ordered Ga$_{0.5}$Al$_{0.5}$Sb (space group R-3m) by GGA-PBEsol → density ρ 6.078 g/cm³, nearest-neighbor distance averaged over all atoms 2.845 angstrom, cell parameter a 3.981 angstrom, cell parameter along the c axis 20.32 angstrom, mean distance between the antimony site and the 6 closest atoms 2.855 angstrom
zinc-blende ZnS (space group F-43m), +2.4% biaxial strain parallel to (001) by GGA-PBEsol → density ρ 4.154 g/cm³, nearest-neighbor distance averaged over all atoms 2.332 angstrom, shortest S–neighbor distance in the first coordination shell 2.332 angstrom, longest S bond length in the first coordination shell 2.332 angstrom [experimental value: unstrained ZnS (F-43m): density 4080 kg/m³ (polycrystal, standard CVD)]
rutile-type PdF$_{2}$ by GGA-PBEsol → density ρ 5.939 g/cm³, cell parameter a 4.828 angstrom, cell parameter along the c axis 3.464 angstrom, mean distance between the palladium site and the 6 closest atoms 2.150 angstrom [experimental value: density 5.8 g/cm³ (tetragonal), a = 4.931, c = 3.367 Å (diffraction)]
bcc W by GGA-PBEsol → density ρ 19.43 g/cm³, nearest-neighbor distance averaged over all atoms 2.733 angstrom, cell parameter a 3.155 angstrom, mean distance between the tungsten site and the 8 closest atoms 2.733 angstrom [experimental value: density 19.35 g/cm³ (cubic, 293 K), a = 3.16 Å (bcc, pyrolytic deposit)]
LaPd$_{2}$ (space group P6/mmm) by r²SCAN → density ρ 8.620 g/cm³, nearest-neighbor distance averaged over all atoms 2.818 angstrom, cell parameter a 4.518 angstrom, cell parameter along the c axis 3.833 angstrom, mean distance between the palladium site and the 3 closest atoms 2.609 angstrom
pyrite-type OsTe$_{2}$ by GGA-PBEsol → density ρ 11.32 g/cm³, nearest-neighbor distance averaged over all atoms 2.645 angstrom, cell parameter a 6.394 angstrom, mean distance between the osmium site and the 6 closest atoms 2.645 angstrom [experimental value: a = 6.38 Å (C2 (pyrite type), diffraction)]
K$_{2}$CaF$_{4}$ (space group I4/mmm) by GGA-PBEsol → density ρ 2.515 g/cm³, nearest-neighbor distance averaged over all atoms 2.289 angstrom, cell parameter a 4.381 angstrom, cell parameter along the c axis 13.37 angstrom, mean distance between the calcium site and the 6 closest atoms 2.201 angstrom
rock-salt BaS (space group Fm-3m), +2% biaxial strain parallel to (001) by GGA-PBEsol → density ρ 4.268 g/cm³, nearest-neighbor distance averaged over all atoms 3.151 angstrom, shortest S–neighbor distance in the first coordination shell 3.151 angstrom, longest S bond length in the first coordination shell 3.234 angstrom, strain component in the direction normal to (001) -0.623 % [experimental value: unstrained BaS (cubic, Fm-3m): density 4.25 g/cm³ (298 K)]